Calculated properties

GaP, Mn_Ga, energetically preferred configuration in each charge state | HSE06 hybrid DFT (remark: not checked against measurements) | relaxation volume ΔV_rel of the 0 charge state 2.8 Å3 | biaxial strain coefficient of the defect formation energy ((001) plane, tensile positive), lowest value over all orientations, charge state 0 -83 meV/% | maximum dE_f/dε over defect orientations for biaxial tensile strain in the (001) plane, charge state 0 15 meV/% | strain derivative of the defect formation energy for uniaxial stress along [110] (tensile strain positive), charge state 0, minimum over defect orientations -40 meV/% | strain derivative of the defect formation energy for uniaxial stress along [110] (tensile strain positive), charge state 0, maximum over defect orientations 7 meV/%
clean Si(001)-(2×1), reaction AsH2C(CH3)3(g) → AsHC(CH3)3* + H* (dissociative adsorption) at the two atoms of one dimer (bare Ge and bare Ge), periodic surface cell, 2.36 nm² | r2SCAN+rVV10 (remark: this method missed its lab check on barriers) | surface reaction barrier from the adsorbed reactant, E_act 0.75 eV | apparent activation energy (TS relative to the separated reactants) -0.66 eV | reverse barrier 1.30 eV
amorphous mixed oxide of indium, gallium and zinc in the atomic proportions 2:2:1, In atom (bonded to 6 O; 3.83 Å from the defect) at interstitial H (charge +1; as a hydroxyl; nearest metals Ga at 2.4 Å, In at 2.5 Å, Ga at 2.5 Å, Zn at 2.6 Å and Ga at 2.9 Å) | r2SCAN meta-GGA (remark: not checked against measurements; a learned potential made the glass; without the cell's charged background, about 0.2 eV higher per unit of positive charge; with the core hole its sign may differ) | initial-state ΔBE(In 1s) vs. the In mean in the defect-free film 0.07 eV | initial-state chemical shift of the In 1s XPS binding energy from the same atom's defect-free value 0.25 eV
AsIn, P_In, defect charge +2, conc. 1E20 cm-3, temp. 300 K, relaxation-time approx., w/o free-carrier scattering | PBEsol (partly with r2SCAN force constants) + T-matrix and Boltzmann transport (remark: the same calculation in r2SCAN missed its lab check on dopants that give free carriers; the defect's scattering is probably a little low; the host's gap nearly or wholly closes in this functional) | phonon frequency at 50% cumulative lattice thermal conductivity 0.87 THz | mean free path below which phonons carry 50% of the heat 390 nm
aqueous Si(OH)2F-OSi(OH)3 + F⁻ reaction (Si–O cleavage, SiO2 cluster model), microsolvated by 3 extra waters, 1 mol/L etchant, associative route | DLPNO-CCSD(T)/CBS//B3LYP-D4 plus ωB97M-V/SMD solvation (remark: this method missed its lab check) | G(reactant complex) − G(separated reactants) at 25 °C -2.9 kJ/mol | free energy of the Si–F bond-forming transition state TS1 relative to the isolated reactants at 25 °C 14.7 kJ/mol | Gibbs free energy of the intermediate (adduct) relative to the separated reactants at 25 °C -9.4 kJ/mol | G(TS2) − G(separated reactants) for the Si–O bond-breaking step at 25 °C 56.1 kJ/mol | G(product complex) − G(separated reactants) at 25 °C 1.1 kJ/mol
gaseous Hmmp, name: 1-methoxy-2-methyl-2-propanol | r2SCAN-D4//ωB97X-D3(BJ) (remark: this method's mean absolute error is over its lab check's limit) | IP_vert 9.25 eV
splitting of adsorbed MoOBr3 into adsorbed MoOBr2 and one bromine adatom on the silicon-terminated (10-11) plane of hexagonal MoSi2 | r2SCAN+rVV10//rev-vdW-DF2 (remark: the same calculation in rev-vdW-DF2 missed its lab check; the surface itself rearranges; no saddle, as the path falls straight to the products; the top lies below the separated reactants or products) | energy barrier of the proposed pathway from the adsorbed reactant -0.08 eV
O vacancy in low-density a-InGaZnO4 (density 5.24 g/cm³) | HISS (remark: a learned potential made the glass; not checked against measurements; in r2SCAN it would probably ionise first at most sites; a larger cell would probably lower r2SCAN's barrier at most sites) | inter-site standard deviation of the lowest single-step vacancy migration energy, charge 0 0.73 eV
gas-phase reaction Al(CH3CH(CH3)O)Cl2 → AlCl2 + CH3CH(CH3)O | r2SCAN-D4//PBE0-D3(BJ) (remark: not checked against measurements) | enthalpy of reaction at 298 K 447.4 kJ/mol
amorphous InGaO_x (In/Ga = 3/1), O atom (bonded to 4 In at 2.10 to 2.21 Å), quenched, defect-free, sample ID 2 | r2SCAN with semicore states (remark: such values missed their lab check; a learned potential made the glass) | nuclear quadrupole coupling constant C_Q of ¹⁷O 1.47 MHz
AlN, (O_N + H_i) complex, charge 0, atom: O with 4 Al at 1.86 to 2.02 Å, part of the defect | r2SCAN meta-GGA | ground-state Bader charge of O -1.73 e
coincidence interface of Mo(110) with N-terminated TiN(111), domain-matched at 14:13 surface unit cells, 0.8° twist, TiN carrying strains of 0.2% and -2.7% | r2SCAN+rVV10 (remark: the same calculation in r2SCAN missed its lab check; an idealized interface) | interfacial work of adhesion 5.50 J m-2 | W_sep, each face keeping its interfacial atoms 6.01 J m-2
gas-phase dissociative ionization e⁻ + BCl3(NMe3) → BCl2(NMe3)⁺ + Cl + 2 e⁻ | ωB97M-V//ωB97X-D3(BJ) (remark: not checked against measurements) | Eth (thermochemical, 0 K) 10.10 eV
decomposition of surface-bound SiIN(CH3)2 to surface-bound N(CH3)2 and SiI on silicon-terminated C54-TiSi2(111) | harmonic transition-state theory on r2SCAN+rVV10//rev-vdW-DF2 (remark: the same calculation in rev-vdW-DF2 missed its lab check on barriers; a lower minimum than the products' lies just after the saddle) | 300 °C reverse rate constant per site at unit coverages, log10(k/s⁻¹) 8.8
adsorbate-free TiN(100) paired with non-crystalline SiO2 bearing 4.1 OH per square nanometre, initial uptake of dicarbonyl(methylcyclopentadienyl)(nitrosyl)molybdenum after the inhibitor butanethiol (100 Pa; a layer with a one-molecule gap in each cell wherever it stays), P_prec = 10 Pa | transition-state theory on r2SCAN+rVV10 (no better than guessing on published processes) (remark: this method missed its lab check on sticking probabilities; first steps on ideal surfaces, not a film's selectivity; one patch of a glass that a learned potential made; the limits are for a further step that takes 1 s or no time; the slab has a lower form; this approach missed its lab check on selectivity; uptake on TiN(100) is rough) | lower bound on log₁₀(r_TiN(100)/r_SiO2) at 350 °C -9.2 | upper limit of lg(R_TiN(100)/R_SiO2) at T = 350 °C -7.3
otherwise H-passivated Si(001)-(2×1) surface, band of the umbrella of GeH3 bonded to Ge (mixed with the umbrella of GeH3 bonded to Si; one mode per cell) at the reacting site after the step Ge2H6(g) → GeH3* + GeH3* (at neighbouring atoms of two dimers in one row (bare Si and bare Ge)), supercell cross-section 2.4 nm² | r2SCAN+rVV10 (remark: not checked against measurements; this method's intensities are noisy on Si and Ge, and weak ones by twofold or more; the product may have lower forms) | per-cell infrared absorption intensity for light polarized normal to the surface 1.4 km/mol
gas-phase dissociative electron attachment e⁻ + HfCl2(OMe) → HfCl(OMe) + Cl⁻ | r2SCAN-D4//ωB97X-D3(BJ) (remark: not checked against measurements; the spin-orbit correction may lower a closed shell slightly too much) | Eth (thermochemical, 0 K) 1.87 eV
HF-promoted aqueous Si–Cl hydrolysis in SiH(SiH3)2–Cl (a model cluster for Si after halogen etching), microsolvated by 3 extra waters, 1 mol/L etchant, associative route | DLPNO-CCSD(T)/CBS//B3LYP-D4 plus ωB97M-V/SMD solvation (remark: this method missed its lab check; rough, as its top isn't a saddle) | maximum Gibbs energy rise from the reactants or any minimum to a later transition state at 25 °C 48.9 kJ/mol | log10(k_Eyring/s⁻¹) per bond at 25 °C with 1 mol/L etchant 4.2
slab model of the orthorhombic Pca21 HfO2 (001) surface (free-standing, 6 cation layers), polar axis c, 1×2 cell, with 2 × (OH⁻ added on the positive face and H⁺ added on the negative face), doped with 1 Zr for Hf per 52 Å² cell, dopants in the middle layers | LDA on r2SCAN+rVV10 geometries (remark: not checked against measurements) | solution energy (taking up monoclinic ZrO2 and giving off monoclinic HfO2) -0.031 eV per Zr
gaseous MoCl(OiPr), name: chloro(isopropoxo)molybdenum | ωB97M-V//ωB97X-D3(BJ) (remark: not checked against measurements) | adiabatic electron affinity 1.42 eV
slab model of the orthorhombic Pca21 ZrO2 (110) surface (free-standing, 8 cation layers), polar axis along c, 2 H2O adsorbed on each surface per 37 Å² cell | r2SCAN+rVV10 (remark: not checked against measurements; sensitive to the arrangement of H; the k-mesh can miss a band edge) | ionisation energy (mean of both faces) 6.73 eV | electron affinity averaged over both surfaces 2.17 eV | computed bandgap energy (counting any surface states) 4.6 eV
neutral loss of SiCl3 on electron ionization of gaseous Zn(SiCl3)Cl (products: ZnCl⁺ + SiCl3 + 2 e⁻) | PBE0-D3(BJ)//ωB97X-D3(BJ) (remark: not checked against measurements) | Eth (thermochemical, 0 K) 11.92 eV
α-cristobalite SiO2(101) with 4.9 single silanols per nm², O atom (in HHfI2O; bonded to H and Hf; accepting an H bond from O) of the adsorbed product of the step O-HfI3* + H2O → O-HfI2(OH)* + HI (earlier: HfI4 binds at O-H and loses I as HI), coverage 0.61 per nm² | HSE06 ΔSCF on r2SCAN+rVV10 geometries (remark: its lab check passed, but had no case like this; the product may have lower forms) | O 1s XPS binding energy referred to the vacuum level of the surface before adsorption and calibrated to a single measured peak 537.85 eV | oxygen 1s core-electron binding energy shift (ΔCEBE) from the same level in the substrate -0.10 eV
Li2AgAl [F-43m] | r2SCAN meta-GGA | lattice constant a 6.272 Å [experiment: a = 6.35 Å]